Simulation summary

When Ag3Cu2NiSn2 [Pmm2] is calculated with DFT (PBEsol), the density of states within about 0.2 eV of the Fermi level is 0.335 states/eV per atom. When WVS2Se2 [P-6m2] is calculated with DFT (PBE), the density of states within about 0.2 eV of the Fermi level is 0.231 states/eV per atom, the spin polarisation near the Fermi level is -7.78 % and the largest spin moment on one atom is 0.764 μB. When Ga4AlP5 [R3m] (under +2.25% shear between [11-20] and [1-100]) is calculated with vdW-DF-C09, the hole mass (harmonic mean over directions) is 0.228 m_e, the energy relative to the unstrained cell is 1.758 meV/atom and the shear stress is 1.192 GPa. When γ-SnF2 [P41212] (+4.5% uniaxial strain along [001], other dimensions held) is calculated with DFT (PBEsol), the mean electron effective mass is 0.66 m_e. When Ta3VC4 [C2/m] (ordered R-3m structure) is calculated with RPBE (remark: doubtful: it includes the strain energy of another functional's geometry), the energy relative to the P21/m order is -0.067 meV/atom. When Cs2RbInF6 [Fm-3m] is calculated with PBE+D3(BJ), the calculated band gap is 5.62 eV. We ran PET-OMat-S (machine-learned potential) on Ti2NBr [P-6m2] (-1% isotropic strain within the (0001) plane) (remark: without LO-TO splitting) and found that its highest zone-center phonon frequency is 447 cm-1. Measurements on MgAl2O4 (Fd-3m) find a formation enthalpy of -2299.1 kJ/mol, or -3.4041 eV/atom (298.15 K, oxide melt solution calorimetry). When magnesium aluminum oxide (MgAl2O4) [Imma] is calculated with DFT-LDA (remark: doubtful: it includes the strain energy of another functional's geometry), the formation energy is -3.37 eV/atom. We ran DFT-LDA on Hf2N2O [P2/c] (remark: doubtful: it includes the strain energy of another functional's geometry) and found that its formation energy is -2.52 eV/atom. In experiments on unstrained BN (hexagonal, P63/mmc), the band gap is 5.8 eV (direct). We ran HSE06@PBE on BN [Fmm2] (+2.4% biaxial strain in the (010) plane) and found that its calculated band gap is 4.52 eV. We ran rev-vdW-DF2 on Pt2GeSi [P2_1] and found that its density of states within about 0.2 eV of the Fermi level is 0.231 states/eV per atom. We ran PBE0@PBE on K2NaGaAs2 [Ibam] (-1% isotropic strain within the (001) plane) and found that its calculated smallest direct gap is 2.344 eV. When In3GaAl2N6 [Cm] (+2.4% isotropic strain within the (001) plane) is calculated with HSE06@PBE, the calculated smallest direct gap is 1.908 eV. In the lab, unstrained AlCu (η, C2/m) shows a density of 5.31 g/cm³. When AlCu [P-6m2] (+1% [1-100] uniaxial strain) is calculated with DFT (PBE), the lattice constant a is 2.814 Å, the lattice constant c is 4.059 Å, the density is 5.443 g/cm³, the mean distance to the nearest neighbour is 2.593 Å, the shortest distance from Al to its first shell of neighbours is 2.593 Å and the longest distance from Al to its first shell of neighbours is 2.814 Å. We ran DFT-LDA on a sheet of Ge2SeTe (uniaxial strain of +2% in the sheet plane, transverse to the shortest primitive vector, no Poisson relaxation) and found that its ionization energy is 4.56 eV. Experimentally, RbF (Fm-3m) has a volume of 22.43 Å³/atom (diffraction). We ran DFT (PBE) on B2 rubidium fluoride and found that its volume is 20.6 Å³/atom. When Fe2PtPdNi8 [Pm] (-3% [001] uniaxial strain) is calculated with DFT (PBE), the volume is 11.8 Å³/atom. When MoS2 (R3m) is measured, the volume is 17.68 Å³/atom (diffraction). We ran r2SCAN+rVV10 on rhombohedral molybdenum disulphide and found that its volume is 18.0 Å³/atom. We ran WC on CoCu2 [P-3m1] and found that its formation energy is 0.10 eV/atom. We ran PBE+U on Rb4CuFeF8 [I4/mcm] and found that its lattice constant a is 6.121 Å and its lattice constant c is 27.19 Å. When NaAgClBr [R3m] (+2% biaxial strain in the (0001) plane) is calculated with PBE+D3 (remark: without LO-TO splitting), the highest zone-center phonon frequency is 163 cm-1. We ran MACE-MPA-0 (machine-learned potential) on Sc5InN6 [P2/m] (-2% uniaxial strain along [010]) (remark: without LO-TO splitting) and found that its highest zone-center phonon frequency is 634 cm-1. We ran hybrid DFT (HSE06) on Li2PdH4 [I4/mmm] and found that its calculated smallest direct gap is 3.224 eV. We ran DFT (PBE) on WMo [Cmmm] (remark: without LO-TO splitting) and found that its highest zone-center phonon frequency is 243 cm-1. When Ca2HfMnBi4 [P-4m2] is calculated with SevenNet-0 (machine-learned potential), the shear modulus (Hill average) is 12.65 GPa, the Young's modulus (Hill average) is 34.59 GPa, the elastic constant C11 is 62.07 GPa, the elastic constant C12 is 47.66 GPa, the elastic constant C13 is 33.14 GPa and the elastic constant C33 is 49.06 GPa. We ran GLLB-SC on Mg3Cd4HgS8 [Pm] and found that its mean electron effective mass is 0.23 m_e. When LaAu3SiAl [P2/m] (-4.5% [100] uniaxial strain) is calculated with DFT (PBEsol), the density of states within about 0.2 eV of the Fermi level is 0.353 states/eV per atom, the energy relative to the unstrained cell is 17.52 meV/atom and the uniaxial stress, positive in tension is -6.719 GPa. When titanium digermanide (TiGe2) [Immm] is calculated with PW91 (remark: doubtful: it includes the strain energy of another functional's geometry), the energy relative to the Fddd structure is 151.1 meV/atom. When RuCoSi4 [R-3m] is calculated with PET-OMat-S (machine-learned potential), the bulk modulus is 159 GPa. We ran DFT (PBEsol) on tantala (Ta2O5) [Cmmm] and found that its hole mass (harmonic mean over directions) is 2.055 m_e. When GeSiC2 [R3m] (-1% isotropic strain within the (11-20) plane) is calculated with GLLB-SC, the calculated band gap is 2.40 eV. When YInAlN3 [Imm2] is calculated with HSE06@PBE, the calculated smallest direct gap is 2.494 eV.